Calculated properties

MACE-MPA-0 (machine-learned potential) predicts that Zn$_{2}$SnGeO$_{6}$ (R3, No. 146) has a volume of 11.1 Å³/atom.
PET-MAD-S 1.6 (machine-learned potential) gives CdHgZn$_{2}$S$_{4}$ (P3m1, No. 156) (+1% biaxial strain in the (0001) plane) a volume of 22.8 Å³/atom.
PET-OMat-S (machine-learned potential) predicts that PbSnSTe (R3m, No. 160) (-1.2% biaxial strain in the (11-20) plane) has a volume of 29.6 Å³/atom.
MACE-MPA-0 (machine-learned potential) gives HfOSe (F-43m) a volume of 17.6 Å³/atom.
DFT (PBEsol) gives MgGeSb$_{2}$ (Pna2$_{1}$, No. 33) (-1% biaxial strain in the (001) plane) a volume of 30.8 Å³/atom.
MACE-MPA-0 (machine-learned potential) predicts that La2ScGaO6 (P4/mmm) has a volume of 12.7 Å³/atom.
DFT (PBE) gives BaSrZr$_{2}$O$_{6}$ (Cmcm, No. 63) (+0.8% biaxial strain in the (001) plane) a volume of 14.8 Å³/atom.
DFT (PBEsol) predicts that ε-iron monosilicide (-1% biaxial strain in the (111) plane) has a volume of 10.7 Å³/atom.
PBE+D3(BJ) predicts that SnMgO$_{2}$ (P4mm, No. 99) has a volume of 17.2 Å³/atom.
DFT (PBEsol) gives In$_{2}$PAs (F$\bar{4}$3m, No. 216) (-0.8% biaxial strain in the (001) plane) a volume of 26.4 Å³/atom.
DFT (PBE) predicts that Zn$_{5}$Se$_{2}$Te$_{3}$ (R3m, No. 160) (+2% biaxial strain in the (10-10) plane) has a volume of 27.8 Å³/atom.
As measured, PbSnO3 (Fd-3m) has a volume of 15.39 Å³/atom (diffraction). DFT-LDA predicts that lead metastannate (Amm2, No. 38) has a volume of 13.3 Å³/atom.
DFT (PBE) gives HfNbGe$_{4}$ (F222, No. 22) (+1.5% biaxial strain in the (001) plane) a volume of 17.6 Å³/atom.
DFT (PBEsol) predicts that GeSi2C3 (P3m1) has a volume of 10.9 Å³/atom.
PET-MAD-S 1.6 (machine-learned potential) predicts that HfTa$_{2}$NbC$_{4}$ (Cm, No. 8) has a volume of 11.4 Å³/atom.
CHGNet 0.3.0 (machine-learned potential) predicts that Zn$_{3}$Pt$_{3}$Si$_{2}$ (Pmmm, No. 47) (at 8 GPa) has a volume of 14.0 Å³/atom.
DFT (r2SCAN) gives Al5P4As (I-4) (-3% biaxial strain in the (001) plane) a volume of 20.3 Å³/atom.
Experiment gives SnO2 (P42/mnm) a volume of 11.91 Å³/atom (diffraction). DFT (PBE) gives SnO2 (Pna21) a volume of 21.3 Å³/atom.
r²SCAN+D3(BJ) gives Sn2SSe3 (P-3m1) (at 0.5 GPa) a volume of 25.0 Å³/atom.
LAK gives BaPbZr$_{2}$O$_{6}$ (Pmm2, No. 25) a volume of 15.2 Å³/atom.
DFT (PBEsol) predicts that GeSiO4 (P21212) (-1.2% biaxial strain in the (100) plane) has a volume of 8.3 Å³/atom.
As measured, Te (P3121) has a volume of 33.77 Å³/atom (diffraction). r²SCAN+rVV10 predicts that tellurium-I has a volume of 34.3 Å³/atom.
DFT (PBEsol) gives ReRu4Ir3 (P3m1) (-2% biaxial strain in the (11-20) plane) a volume of 13.4 Å³/atom.
PET-OMAD-S (machine-learned potential) predicts that Ta3Nb5N8 (P3m1) (+0.5% uniaxial strain along [0001]) has a volume of 10.7 Å³/atom.